DFT results

[HSE] monoclinic Li1 O2 Rb1 Zn1(110) [C2/m, no. 12], 12.7 Å film: calculated Eg^dir = 2.912 eV
[r²SCAN] tetragonal Ba1 Bi1 F1 S2 [P4/nmm, no. 129]: calculated Eg^dir = 1.118 eV
[HSE] monoclinic Ba2 Li2 S5 Zr1(010) [C2/m, no. 12], 6.0 Å film: calculated Eg^dir = 1.377 eV
[HSE] tetragonal Al1 B1 Cu2 S4(100) [I-4, no. 82], 12.7 Å film (remark: doubtful: the cells may differ in a second way, such as a distortion that only some of them made, so their differences needn't come from the stated change): calculated Eg^dir = 2.109 eV
[GGA-PBEsol] trigonal Br6 Ge1 Tl1 Y1(11-20) [P312, no. 149], 10.8 Å film: calculated Eg^dir = 3.090 eV
[HSE] monoclinic Ca2 O8 Sn1 Ti2(110) [C2/m, no. 12], 10.5 Å film: calculated Eg^dir = 4.889 eV
[HSE] trigonal ordered In0.75Ga0.25As(11-20) [P3m1, no. 156], 8.4 Å film: calculated Eg^dir = 1.782 eV; vs expt.: bulk In0.75Ga0.25As (alloy, F-43m): band gap = 0.57 eV (13 K, photoluminescence)
[HSE] FrCdI3 [C2/m], (001) surface, 12.2 Å film: calculated Eg^dir = 4.123 eV
[HISS] orthorhombic Al1 Ga2 N2 P1(100) [Imm2, no. 44], 10.2 Å film: calculated Eg^dir = 3.213 eV
[r2SCAN+rVV10] In3AlO6 [P-6m2]: calculated Eg^dir = 2.223 eV
[HSE] monoclinic Al1 As2 Ga3 N2(010) [Cm, no. 8], 3.5 Å film: calculated Eg^dir = 3.119 eV
[HSE12s] monoclinic Mo3 S2 Se8 W2 [Cm, no. 8], two-dimensional crystal, 2 layers: calculated Eg^dir = 1.787 eV, direction-averaged hole mass mh (harmonic mean) = 1.119 m0
[HSE] tetragonal O2 Rb1 Sc1(110) [I-42d, no. 122], 10.5 Å film: calculated Eg^dir = 3.946 eV
[HSEsol] BaCu2Te2 [Pnma], (010) surface, 8.8 Å film: calculated Eg^dir = 1.956 eV
[HSEsol] monoclinic Cs1 Rb1 S4 Sb2(100) [C2, no. 5], 15.8 Å film: calculated Eg^dir = 2.627 eV
[HSE] tetragonal Cd1 Ge1 Na2 O4(100) [I-4, no. 82], 7.7 Å film: calculated Eg^dir = 3.203 eV
[HSE] orthorhombic Be1 Hg1 S2(100) [Pmn21, no. 31], 3.7 Å film: calculated Eg^dir = 3.493 eV
[r²SCAN] monoclinic F7 Sr1 Ta1(010) [P21/m, no. 11], 3.6 Å film: calculated Eg^dir = 6.651 eV
[HSEsol] Cs2PbF6 [P-3m1], (11-20) surface, 6.4 Å film: calculated Eg^dir = 5.957 eV
[HSE] BeZnTe2 [Pmc21], (010) surface, 21.4 Å film: calculated Eg^dir = 2.733 eV
[HISS] MgCN2 [Pnma], (010) surface, 4.9 Å film: calculated Eg^dir = 4.860 eV
[BEEF-vdW] NiAs-type MgSe(10-10), 10.0 Å film: calculated Eg^dir = 1.972 eV; vs expt.: bulk MgSe (zinc blende, F-43m): band gap = 4.05 eV (300 K)
[HISS] SnSSe [C2/c], sheet, 3 layers: calculated Eg^dir = 2.235 eV, direction-averaged hole mass mh (harmonic mean) = 0.629 m0
[HISS] monoclinic O4 W1 Zn2 [C2/c, no. 15]: calculated Eg^dir = 2.165 eV
[DFT-LDA] monoclinic Ba2 Bi2 O2 Te3 [C2/m, no. 12]: calculated Eg^dir = 1.236 eV
[HSE] cubic H1 La1 O1(110) [F-43m, no. 216], 11.9 Å film: calculated Eg^dir = 4.409 eV
[HSE] KZnP [P63/mmc], (11-20) surface, 10.1 Å film: calculated Eg^dir = 1.970 eV
[MGGAC] rhombohedral Mg1 N2 Ti1 [R-3m, no. 166]: calculated Eg^dir = 1.985 eV
[HLE16] tetragonal Al2 Ga1 P2 Sb1(100) [I-4m2, no. 119], 4.0 Å film: calculated Eg^dir = 1.795 eV
[r²SCAN] tetragonal As1 Ga1 In4 P4(100) [I-4m2, no. 119], 6.2 Å film: calculated Eg^dir = 1.107 eV
[PBEsol+D3(BJ)] orthorhombic Ca1 O3(100) [Aea2, no. 41], 11.3 Å film: calculated Eg^dir = 2.263 eV
[N12-SX] tetragonal ordered Hg0.5Zn0.5Se [I-42d, no. 122]: calculated Eg^dir = 0.919 eV